{"compound": "U₂CdRb₂Te₆", "space_group": "C2/m", "method": "r²SCAN+rVV10", "volume [Å³/atom]": 39.4}
{"compound": "CrCeF₅", "space_group": "C2/c", "method": "r²SCAN+U", "volume [Å³/atom]": 16.9}
{"compound": "GaRh₂YGe", "space_group": "I4mm", "method": "r2SCAN", "volume [Å³/atom]": 17.5}
{"compound": "AlRu₅Zr₂Si₂", "space_group": "P4/mbm", "method": "r2SCAN", "volume [Å³/atom]": 15.0}
{"compound": "Al₁₁PdSr", "space_group": "C2/m", "method": "r2SCAN", "volume [Å³/atom]": 17.6}
{"compound": "AcBaON", "space_group": "Pca2₁", "method": "r²SCAN+rVV10", "volume [Å³/atom]": 24.4}
{"compound": "SnInIrSr", "space_group": "R3m", "method": "r2SCAN", "volume [Å³/atom]": 26.1}
{"compound": "Rh5Pt", "space_group": "P4/mmm", "method": "r2SCAN", "volume [Å³/atom]": 14.0}
{"compound": "MgCoP", "space_group": "P4/nmm", "method": "r2SCAN", "volume [Å³/atom]": 13.8}
{"compound": "MoTl₃Li₂F₉", "space_group": "P3̄m1", "method": "r²SCAN+U", "volume [Å³/atom]": 14.9}
{"compound": "PbZn₅La₂", "space_group": "Cmcm", "method": "r2SCAN", "volume [Å³/atom]": 21.9, "observed": "volume 21.98 Å³/atom (200 K, diffraction)"}
{"compound": "Cr₂InKO₈", "space_group": "R3̄", "method": "r2SCAN", "volume [Å³/atom]": 14.3}